Simulation summary

revTPSS gives ordered In₀.₅Al₀.₂₅Ga₀.₂₅P₀.₅Sb₀.₅ in Pm an average volume per atom of 27.1 A^3/atom.
BEEF-vdW predicts that ordered Ga₂.₅Al₀.₅N₂As in P3m1 has an average volume per atom of 15.2 A^3/atom.
DFT (r2SCAN) gives ordered Mg₀.₅Zn₀.₅O in P6₃mc (at 1.5 GPa) an average volume per atom of 11.7 A^3/atom.
hybrid DFT (HSE06) gives TiRu₂CN₂ in P-3m1 an average volume per atom of 10.0 A^3/atom.
r2SCAN+D3(BJ) predicts that ordered Mg₀.₅Cd₀.₂₅Zn₀.₂₅S in I-42m has an average volume per atom of 22.1 A^3/atom.
PET-OMAD-S (machine-learned potential) predicts that half-Heusler ZrRhSb has an average volume per atom of 20.3 A^3/atom.
DFT (r2SCAN) gives the barium lanthanum tantalum oxide Ba₂LaTaO₆ in R-3 an average volume per atom of 16.2 A^3/atom.
HISS predicts that the La-Pt-Cu-Ag compound La₄Pt₂Cu₅Ag in Fmm2 has an average volume per atom of 22.2 A^3/atom.
DFT-PBEsol predicts that ordered GaP₀.₅As₀.₂₅Sb₀.₂₅ in I-4 has an average volume per atom of 22.6 A^3/atom.
DFT (r2SCAN) gives AgCNS in R3m an average volume per atom of 22.7 A^3/atom. Experiment gives AgCNS (C2/c) a volume of 18.00 Å³/atom (293 K, diffraction).
r2SCAN+SOC predicts that ordered In₀.₇₅Ga₀.₂₅Sb in P-4m2 has an average volume per atom of 33.6 A^3/atom.
PET-OMat-S (machine-learned potential) gives the Nb-Co-Al compound NbCo₄Al in F-43m an average volume per atom of 12.2 A^3/atom.
DFT-PBEsol gives the La-Zn-Ga compound LaZnGa in Imm2 an average volume per atom of 21.6 A^3/atom.
MACE-MPA-0 (machine-learned potential) gives the Sr-Ir-Ni-Zn compound SrIrNiZn in R3m an average volume per atom of 20.9 A^3/atom.
rVV10 gives the gold gallium telluride AuGaTe₂ in P3m1 an average volume per atom of 30.2 A^3/atom.
DFT (r2SCAN) gives the cadmium zinc selenide CdZn₂Se₃ in P3m1 an average volume per atom of 24.7 A^3/atom.
rVV10 gives Sr2TeI2 in P-3m1 an average volume per atom of 42.1 A^3/atom.
DFT-PBEsol predicts that the silver cadmium gallium selenide AgCd₂GaSe₄ in I-42m has an average volume per atom of 26.2 A^3/atom.
DFT (r2SCAN) gives the La-Y-Au-Cd compound La₅YAu₄Cd₂ in I4mm an average volume per atom of 27.3 A^3/atom.
PET-MAD-S 1.6 (machine-learned potential) gives the rubidium sodium hydride RbNa₂H₃ in Immm (-0.75% uniaxial strain along [001]) an average volume per atom of 17.8 A^3/atom.
MACE-MPA-0 (machine-learned potential) predicts that VWRhPd in Pmmm has an average volume per atom of 14.5 A^3/atom.
OFR2 gives Fr2LuAgBr6 in Fm-3m an average volume per atom of 33.7 A^3/atom.
PET-OMat-S (machine-learned potential) gives Pb₃Hg₅S₆Se₂ in P3m1 an average volume per atom of 31.0 A^3/atom.
MS-B86bl predicts that the Ni-Au-Al compound NiAu₃Al₈ in Pm-3m has an average volume per atom of 17.4 A^3/atom.
hybrid DFT (HSE06) gives full-Heusler Co₂MnSb (at 1.5 GPa) an average volume per atom of 13.3 A^3/atom.
rVV10 gives GeIBr₂ in C2/m (at 2 GPa) an average volume per atom of 32.7 A^3/atom.
PET-OMat-S (machine-learned potential) predicts that the indium aluminum phosphide InAl₂P₃ in I-4m2 (-1% biaxial strain in the (001) plane) has an average volume per atom of 22.3 A^3/atom.
mBEEF gives the V-Mn compound V₃Mn in P4/mmm an average volume per atom of 12.3 A^3/atom.
PET-OMAD-S (machine-learned potential) predicts that Ge9C in R3m (-0.8% uniaxial strain along [0001]) has an average volume per atom of 20.4 A^3/atom.
PET-OMat-S+D3(BJ) (machine-learned potential) predicts that trigonal Se in P3121 (+3% biaxial strain in the (0001) plane) has an average volume per atom of 26.4 A^3/atom. Experimentally, unstrained Se (P3121) has a volume of 26.10 Å³/atom (diffraction).
DFT (LDA) gives alpha-tantalum (-1% uniaxial strain along [001]) an average volume per atom of 17.1 A^3/atom. Experiment gives unstrained Ta (Im-3m) a volume of 18.06 Å³/atom (diffraction).
DFT-PBEsol predicts that Ac2Se2Te in P-3m1 has an average volume per atom of 34.4 A^3/atom.